Computed values

Crystal  Symmetry  System  Functional  Remark  Result  experiment
TaSn3Se8  -  sheet  PBEsol  -  WF 5.55 eV  -
Ga3AlN4  P3m1  -  PBEsol  -  directionally averaged hole effective mass (harmonic mean) 0.608 mₑ  -
hexagonal La2O3  -  -  r2SCAN  doubtful  directionally averaged hole effective mass (harmonic mean) 1.873 mₑ  -
Ba2ZrTiO6  Fm-3m  input cell with Fm-3m symmetry  PBEsol  -  calculated band-gap energy 2.30 eV  Ba2ZrTiO6 (alloy, Pm-3m): band gap 3.3 eV (diffuse reflectance)